- Ni6In5Sn (space group R32, no. 155), strained +0.75% in shear between [0001] and [1-100]: PET-OMAD-S (machine-learned potential) energy relative to the unstrained cell 0.178 meV/atom, shear stress 0.441 GPa
- YRhTe (space group F-43m, no. 216): PET-OMAD-S (machine-learned potential) longitudinal speed of sound in a polycrystal 4.624 km/s, transverse speed of sound in a polycrystal 2.417 km/s, elastic Debye temperature 285.9 K
- B2AlP2As (space group I-4m2, no. 119): DFT-r2SCAN hole mass (harmonic mean over directions) 0.288 m_e
- CaB2SiO6 (space group R-3, no. 148): HSE06+BSE binding energy of the lowest direct exciton 1.384 eV, energy of the lowest bright exciton 7.007 eV, refractive index at 589 nm with excitons 1.786
- Pb2SnZnSe4 (space group Pm, no. 6): WC (remark: doubtful: it includes the strain energy of another functional's geometry) formation energy -0.40 eV per atom
- ScWN3 (space group Pmc2_1, no. 26): DFT-PBEsol lowest optical phonon at the zone centre (negative if imaginary) 87.81 cm⁻¹, mean electronic relative permittivity 10.54, long-wavelength refractive index (mean over directions) 3.247
- V4NiZn (space group P4/mmm, no. 123): DFT-HSE06 (remark: doubtful: the cell is unstable against strain in DFT) elastic constant C11 352.6 GPa, elastic constant C12 119.6 GPa, elastic constant C13 100.2 GPa, elastic constant C33 346.4 GPa, elastic constant C44 77.00 GPa
- TiRh3In2 (space group P4/mmm, no. 123): DFT-PBEsol resistivity times mean free path, ρλ (in the basal plane) 24.98 10⁻¹⁶ Ω m², resistivity times mean free path, ρλ (along c) 10.38 10⁻¹⁶ Ω m², Poisson's ratio (Hill average) 0.345, longitudinal speed of sound in a polycrystal 5.065 km/s, transverse speed of sound in a polycrystal 2.463 km/s, elastic Debye temperature 328.9 K
- P2Se3 (space group P-3m1): r²SCAN-L computed smallest direct gap 0.494 eV
- Hg4TeSe3 (space group P-43m, no. 215): optB88-vdW volume 30.7 Å³ per atom
- Cu2Al3 (space group P-3m1): TM volume 14.3 Å³ per atom
- TiRhAg2 (space group I4/mmm, no. 139), at p = 3 GPa: DFT-PBEsol volume 15.0 Å³ per atom
- Sr2Si2AsP3 (space group C2): DFT-PBEsol (remark: doubtful) static dielectric constant 17.5
- CsMgAuSeS (space group C2/m, no. 12): DFT-PBEsol mean electronic relative permittivity 5.184, long-wavelength refractive index (mean over directions) 2.277
- LaYH4 (space group P4/mmm, no. 123), 1/1 SL: DFT (LDA) bulk modulus 80 GPa
- Au2AgZn (space group Pm, no. 6): DFT-r2SCAN volume 16.7 Å³ per atom
- InBNAs (space group R3m, no. 160): WC density of states within about 0.2 eV of the Fermi level 0.047 states/eV per atom
- ZnYScSSe3 (space group P1, no. 1), fixed ZnScInSSe3 cell: r²SCANh computed band gap 2.82 eV
- Ga2Al2PSb3 (space group R3m, no. 160): PET-MAD-S 1.6 (machine-learned potential) formation energy -0.26 eV per atom
- IrGa2 (space group Fm-3m): optB88-vdW elastic constant C44 20.65 GPa, Poisson's ratio (Hill average) 0.424, longitudinal speed of sound in a polycrystal 3.767 km/s, transverse speed of sound in a polycrystal 1.372 km/s, elastic Debye temperature 178.2 K
- Cs2SrZnBr6 (space group Fm-3m, no. 225): MACE-MPA-0 (machine-learned potential) formation energy -1.76 eV per atom
- MoSi (space group Pm-3m, no. 221): DFT (LDA) volume 13.5 Å³ per atom
- MgScPtZn (space group F-43m): DFT-PBEsol bulk modulus 106 GPa
- Ba2As (space group I4/mmm, no. 139): WC density of states within about 0.4 eV of the Fermi level 0.608 states/eV per atom
- 4H-ZnS, +2% [11-20] uniaxial strain, lateral dimensions fixed: HSE12 computed smallest direct gap 3.673 eV; vs experiment: unstrained ZnS (4H, P63mc): band gap = 3.85 eV
- NOCl (space group P2_1/c, no. 14), at p = 6 GPa: HSE06+D3(BJ) (remark: doubtful: it relaxed to a cell whose proportions differ from the given one's by over 8%) computed band gap 3.04 eV
- HfTiSe2Te2 (space group Pm, no. 6): r²SCAN+D3(BJ) (remark: without LO-TO splitting) highest zone-center phonon 271 cm⁻¹
- Ge3Sn3S4Se2 (space group P3m1, no. 156): PET-OMat-S (machine-learned potential) shear modulus (Hill average) 17.76 GPa, Young's modulus (Hill average) 45.50 GPa, elastic constant C11 74.97 GPa, elastic constant C12 22.38 GPa, elastic constant C13 24.62 GPa, elastic constant C33 36.51 GPa
- ilmenite LiNbO3: DFT-r2SCAN lattice constant a 5.209 Å, lattice constant c 14.22 Å, density 4.408 g/cm³, mean distance to the nearest neighbour 1.936 Å, shortest distance from Li to its first shell of neighbours 2.143 Å, longest distance from Li to its first shell of neighbours 2.249 Å; vs experiment: a = 5.212, c = 14.356 Å (powder, Powder X-ray Rietveld refinement); LiNbO3 (R3c): density = 4700 kg/m³, or 4.7 g/cm³ (single crystal, trigonal 3m)
- Y2AlSi2 (space group Immm, no. 71), +0.5% isotropic strain within the (001) plane: DFT (LDA) volume 19.4 Å³ per atom; vs experiment: unstrained Y2AlSi2 (Immm): volume = 20.17 Å³/atom (diffraction)
- CdZn3GeO6 (space group R3m, no. 160): vdW-DF2 formation energy -1.43 eV per atom
- GeSiC2 (space group P-6m2, no. 187), uniaxial strain ∥ [11-20]: +0.5%: GFN1-xTB (tight binding) volume 18.3 Å³ per atom